{"compound": "trigonal CNGS (Ca3Ga3NbSi2O14)", "space_group": "P321", "method": "HSE06", "enthalpy of formation [eV/atom]": -2.73}
{"compound": "tetragonal Sr2CuFeO3S", "space_group": "P4/nmm", "lab value": "ordered moment = 3.42 μB (for Fe, 1.5 K, neutron powder diffraction)", "method": "r²SCAN", "maximum local magnetic moment [Bohr magnetons]": 3.61, "magnetisation μ0M [T]": 0.00, "energy of the lowest non-ferromagnetic order relative to the ferromagnetic state [meV per magnetic atom]": -260}
{"compound": "monoclinic CoNiSi2(001) surface", "space_group": "P2_1/m", "system": "spin-unpolarized", "method": "r²SCAN", "surface energy σ [J/m^2]": 2.22}
{"compound": "Tl2SnSe4", "space_group": "Ama2", "method": "HSE06", "calculated direct band gap [eV]": 1.85, "bandgap calculated with spin–orbit coupling (SOC) [eV]": 1.65}